First-principles data

r2SCAN gives Ba4AsTe2I [I4/mmm] a heat of formation of -1.94 eV per atom.

optPBE-vdW predicts that monoclinic SrTiF$_{5}$ [C2/c, #15] has a largest on-site spin moment of 0.897 Bohr magnetons.

HSE06 predicts that tetragonal InB$_{3}$P$_{2}$Sb$_{2}$ [P-4m2, #115] (remark: without LO-TO splitting) has a highest Γ-point phonon frequency of 659 cm-1.

DD-RSH-CAM gives orthorhombic Ba$_{2}$As$_{2}$O$_{7}$ [Imma, #74] a calculated band gap E$_{g}$ of 3.23 eV.

Stillinger-Weber (force field) gives tetragonal ordered Cd$_{0.25}$Hg$_{0.25}$Zn$_{0.5}$S [I-4, #82] (using the CdHgZn$_{2}$Se$_{4}$ cell parameters) a lowest zone-center optical phonon frequency (negative if imaginary) of 101.7 cm-1.

r2SCAN+rVV10 gives monoclinic MgGaInSe$_{2}$Te$_{2}$ [C2, #5] a cell volume per atom of 29.9 Å³/atom.

Experimentally, CaS (Fm-3m) has a volume of 23.03 Å³/atom (diffraction). MS1 predicts that CaS [R3m] has a cell volume per atom of 23.9 Å³/atom.

HSE06 predicts that tetragonal ordered ZrSiTe$_{0.5}$Se$_{0.5}$ [P4mm, #99] (ε$_{biax}$ = +2% in the (110) plane) has a near-Fermi-level density of states (DOS, window half-width ≈ 0.2 eV) of 0.113 states/eV per atom, an energy difference ΔE with respect to the unstrained lattice of 7.462 meV/atom and a mean in-plane normal stress in the tension-positive convention of 2.806 GPa.

PBEsol gives tetragonal Mg$_{2}$Sc$_{2}$Ni [I4/mmm, #139] (ε$_{biax}$ = +2% in the (001) plane) a cell volume per atom of 20.1 Å³/atom.

PBEsol predicts that triclinic Bi$_{3}$SbO$_{8}$ [P-1, #2] has an electron band mass of 0.86 m₀.

When unstrained TeO3 (R-3c) is measured, the volume is 11.35 Å³/atom (diffraction). r2SCAN predicts that β-TeO$_{3}$ (uniaxial strain ∥ [0001]: -1.5%) has a cell volume per atom of 11.5 Å³/atom.

r2SCAN predicts that cubic ZrVW$_{4}$ [F-43m, #216] has a near-Fermi-level density of states (DOS, window half-width ≈ 0.2 eV) of 0.565 states/eV per atom, an orientationally averaged unscreened plasma frequency of 4.679 eV and a bulk resistivity × MFP, directional mean of 12.81 10⁻¹⁶ Ω m².

LDA gives monoclinic Y$_{2}$C$_{3}$N$_{6}$ [C2/m, #12] (ε$_{biax}$ = -4.5% in the (001) plane) an energy difference ΔE with respect to the unstrained lattice of 31.16 meV/atom and a mean in-plane normal stress in the tension-positive convention of -9.870 GPa.

TASK gives orthorhombic SiN [Pnnm, #58] a calculated E$_{g}$ (direct) of 3.300 eV.

MACE-MPA-0 (machine-learned potential) predicts that tetragonal LuTiSn [P4/nmm, #129] (remark: without LO-TO splitting) has a highest Γ-point phonon frequency of 210 cm-1.

rVV10 predicts that LiH3SO [C2/m] (remark: doubtful: the cell and its end members may not have kept one structure) has a formation energy referenced to the C2/m phases of LiH$_{3}$O$_{2}$ and LiH$_{3}$S$_{2}$ of 70.79 meV/atom.

LAK gives CsKAgSb [Ama2] a formation energy referenced to the Cmcm phases of K$_{2}$AgSb and Cs$_{2}$AgSb of 24.37 meV/atom.

HSE06 gives InScCu2O2Te2 [P4mm] a calculated band gap E$_{g}$ of 0.00 eV.

PBEsol predicts that Zr$_{2}$InN MAX phase (uniaxial strain ∥ [0001]: +0.75%) (remark: without LO-TO splitting) has a highest Γ-point phonon frequency of 527 cm-1.

As measured, Ta2O5 (C2/c) has a = 12.785, b = 4.854, c = 5.528 Å (X-ray powder diffraction, on the paper's own axes). As measured, Ta2O5 (phase not stated) at ambient pressure has a density of 8.24 g/cm³. r2SCAN predicts that B-Ta$_{2}$O$_{5}$ [C2/c, #15] (P = 6 GPa) has a unit-cell edge length a of 12.70 Å, a b lattice parameter of 4.799 Å, a unit-cell parameter c of 5.462 Å, a ρ of 9.140 g cm⁻³, a mean nearest-neighbour distance of 1.885 Å and a smallest first-neighbour distance of tantalum of 1.834 Å.

HSE06 predicts that hexagonal LiBeAs [P6$_{3}$mc, #186] has a calculated band gap E$_{g}$ of 2.00 eV.

HSE06 gives InAl2GaP2Sb2 [Pm] a heat of formation of -0.36 eV per atom.

PBEsol predicts that monoclinic TaGeSi [C2/m, #12] has a heat of formation of -0.38 eV per atom.

r2SCAN predicts that CsAuS3 [C2/c] has a heat of formation of -0.61 eV per atom.

MACE-MPA-0 (machine-learned potential) gives tetragonal Ti$_{4}$CoPd [P4/mmm, #123] (remark: without LO-TO splitting) a highest Γ-point phonon frequency of 317 cm-1.

AM05 gives TiPtCuIn [F-43m] a heat of formation of -0.48 eV per atom.

r2SCAN gives tetragonal CaPdRhGe$_{2}$ [I-4m2, #119] a unit-cell edge length a of 4.172 Å, a unit-cell parameter c of 10.44 Å, a ρ of 7.214 g cm⁻³ and a mean nearest-neighbour distance of 2.623 Å.

r2SCAN gives K2AcSbSe4 [P2/m] a hole conductivity effective mass (directional harmonic mean) of 0.921 m₀.

HSE06 predicts that tetragonal ordered Ba$_{0.8}$Sr$_{0.2}$Te [I4/mmm, #139] has a lowest zone-center optical phonon frequency (negative if imaginary) of 26.64 cm-1.

PET-OMat-S (machine-learned potential) predicts that tetragonal Sc$_{2}$Zr$_{2}$FeRuCo$_{2}$ [I4mm, #107] has a heat of formation of -0.38 eV per atom.

HSE06 gives monoclinic Cu$_{2}$NiSiO$_{4}$ [P2/m, #10] (uniaxial strain ∥ [001]: +0.8%) a maximum first-shell Cu–neighbour separation r$_{max}$ of 1.870 Å and an average transverse strain of -0.278 %.

HSE06 predicts that tetragonal Sc$_{2}$AuZn [P4/mmm, #123] has a calculated band gap E$_{g}$ of 0.00 eV.